DFT results

SrWF6 (Fm-3m) / r2SCAN / Poisson's ratio (Hill average) 0.352
Cu3AgCd2Si2Te8 (C2) / BLYP / calculated band gap 0.00 eV
CHN5O3 (Cc), ε_[001] = -2.4%, uniaxial / r2SCAN+D3(BJ) (remark: doubtful: two programs disagree under rVV10) / volume 10.9 Å³ per atom [lab value: unstrained CHN5O3 (Cc): volume = 11.22 Å³/atom (173 K, diffraction)]
CsIF6 (R-3m) / TASK / onset of strong absorption (10 per μm) 5.069 eV / reflectance at 589 nm 4.424 % / refractive index at 589 nm 1.533 / extinction coefficient at 589 nm 0.000 / refractive index at 193 nm 1.088 / extinction coefficient at 193 nm 0.000
La2HfN2S2 (I4/mmm) / B3PW91 / calculated smallest direct gap 2.186 eV
Pb3Mg2S5 (R3m) / r2SCAN+rVV10 / volume 25.6 Å³ per atom
MoCo4Pt (F-43m) / TM (remark: doubtful) / energy of formation -0.03 eV per atom
C18H8N4O2 (C2/m), ε_[100] = +1%, uniaxial / SevenNet-0+D3(BJ) (machine-learned potential) / energy relative to the unstrained cell 0.025 meV/atom / uniaxial stress, positive in tension 0.025 GPa
ordered Mg0.25Cd0.75Se0.5Te0.5 (Cmmm) / SCAN / reflectance at 589 nm 35.54 % / refractive index at 589 nm 3.900 / extinction coefficient at 589 nm 0.438 / refractive index at 193 nm 1.296 / extinction coefficient at 193 nm 1.822
RuNiGeSi (P2_1) / r2SCAN / volume 12.7 Å³ per atom
Pb2SnSTeSe (Cm) / PBEsol / shear modulus (Hill average) 24.89 GPa / Young's modulus (Hill average) 62.65 GPa / Poisson's ratio (Hill average) 0.258 / longitudinal speed of sound in a polycrystal 3.189 km/s / transverse speed of sound in a polycrystal 1.820 km/s / elastic Debye temperature 197.3 K
Ca3Hg2As4 (C2/m) / PET-OMat-S (machine-learned potential) / bulk modulus 44 GPa
Ba4Sb2S (I4/mmm) / r2SCAN / density 4.454 g/cm³ / mean distance to the nearest neighbour 3.159 Å / lattice constant a 5.810 Å / lattice constant c 18.23 Å / mean distance from the Ba site to its 2 nearest neighbours 3.127 Å
AuPd4 (R-3m) / r2SCAN / energy of formation -0.02 eV per atom
Ta4Ir5P5 (I-4) / PBEsol / calculated smallest direct gap 0.945 eV
La3TiO4Cl5 (Pnma), -2% biaxial strain in the (100) plane / PET-OMat-S (machine-learned potential) / energy relative to the unstrained cell 5.582 meV/atom / mean in-plane stress, positive in tension -2.310 GPa
CdSnSi2O7 (C2) / GW (G0W0 from HSE06) / calculated smallest direct gap 6.091 eV / median energy of the optical transitions 14.34 eV
Ge4SiC (P3m1), -2% biaxial strain parallel to (0001) / r2SCAN / lattice constant a 3.648 Å / lattice constant c 9.326 Å / density 5.108 g/cm³ / mean distance to the nearest neighbour 2.198 Å / shortest distance from Ge to its first shell of neighbours 2.010 Å / longest distance from Ge to its first shell of neighbours 2.409 Å
HfRuGe (Pnma) / optB88-vdW / density of states within about 0.4 eV of the Fermi level 0.438 states/eV per atom
Ba3GeO (Pm-3m) / LDA / lowest optical phonon at the zone centre (negative if imaginary) 14.42 cm⁻¹
Na4HgP2 (R-3m), +1.5% uniaxial strain along [0001], other dimensions held / HSE06@PBE / calculated band gap 1.54 eV
PbHfS3 (R-3), +2.25% shear strain between [11-20] and [0001] / HSE06 / calculated band gap 1.83 eV
C4H10F4GeS2 (P2_1/c), at p = 3 GPa / PBEsol+D3(BJ) / calculated smallest direct gap 4.615 eV
TaMo15 (Pm-3m) / SevenNet-0 (machine-learned potential) / volume 16.0 Å³ per atom
In4GaN4As (I-4m2) / PET-MAD-S 1.6 (machine-learned potential) / volume 16.6 Å³ per atom
Cu6Sn (R-3m), with the lattice vectors of Cu6Ge / BEEF-vdW / density of states within about 0.2 eV of the Fermi level 0.282 states/eV per atom
Ta6WSi (Pm-3) / r2SCAN+rVV10 / density of states within about 0.2 eV of the Fermi level 0.717 states/eV per atom
Zr2FeIn (P4/mmm) / HSE06 (remark: doubtful: it includes the strain energy of another functional's geometry) / energy of formation -0.15 eV per atom
Ag2CdSnTe4 (I-42m), ε_[001] = -1%, uniaxial / PBEsol / volume 32.8 Å³ per atom
V2CrFe9 (P4/mmm) / r2SCAN (remark: doubtful) / volume 12.0 Å³ per atom
Ga2SbPAs2 (P3m1) / LDA / density of states within about 0.4 eV of the Fermi level 0.259 states/eV per atom
Nb3Cr2Mo3 (Immm) / MACE-MPA-0 (machine-learned potential) / energy of formation -0.01 eV per atom